Crystal & Space group & System & Method & Remark & Result & observed \\
\hline
monoclinic HfO$_{2}$ & - & (001) face, 13.2 Å thick film & DFT-LDA & doubtful: it includes the strain energy of another functional's geometry & surface energy 2.00 J/m2 & - \\
HfZrO4 & Pc & (010) surface, 15.2 Å film & GGA-PBEsol & - & electron affinity 3.53 eV & - \\
Cd$_{2}$GaP$_{4}$Ta & No. 25 & P-site Si (next to 2 Cd and 2 Ta), 1/16 substitution & GGA-PBE & - & net spin moment of the cell 0.989 μB; largest spin moment on one atom 0.301 μB & - \\
C$_{3}$HfTa$_{2}$ & No. 164 & (10$\bar{1}$0) face, 8.3 Å thick film & PET-OMat-S (machine-learned potential) & - & surface energy 3.45 J/m2 & - \\
ordered HfGe$_{0.5}$Si$_{1.5}$ & No. 5 & - & r²SCAN & - & density of states within about 0.2 eV of the Fermi level 0.283 states/eV per atom & - \\
t-O$_{2}$Zr & - & - & rigid-ion Morse (force field) & doubtful & volume 11.0 Å³/atom & volume 11.16 Å³/atom (diffraction) \\
Mn2CoNi & P4/mmm & (110) surface, 4.0 Å film & GGA-PBEsol & doubtful & spin polarisation near the Fermi level 22.52 % & - \\
CoNi$_{2}$Si$_{6}$ & No. 139 & (100) face, 3.8 Å thick film & GGA-PBE & - & mean distance to the nearest neighbour 2.278 Å; distance between the film's outermost nuclei 2.822 Å; shortest distance between two atoms 2.216 Å & - \\
Al$_{12}$W & No. 204 & - & GGA-PBEsol & - & density of states within about 0.4 eV of the Fermi level 0.318 states/eV per atom & - \\
AgAuMg$_{2}$ & No. 225 & - & DFT-LDA & - & calculated band gap 0.00 eV & - \\
hexagonal Si$_{3}$V$_{5}$ & - & neutral vanadium monovacancy (15-fold site), in the vanadium-rich limit, using a cell of 32 atoms & GGA-PBE & - & formation energy 2.39 eV & - \\
monoclinic wolframite NbO$_{4}$Sc & - & (001) face, 5.1 Å thick film & r²SCAN & - & calculated smallest direct gap 3.248 eV & NbO4Sc (P2/c): optical gap 4.8 eV (from a fit with excitons, not a Tauc plot, at room temperature, by diffuse reflectance, on a powder) \\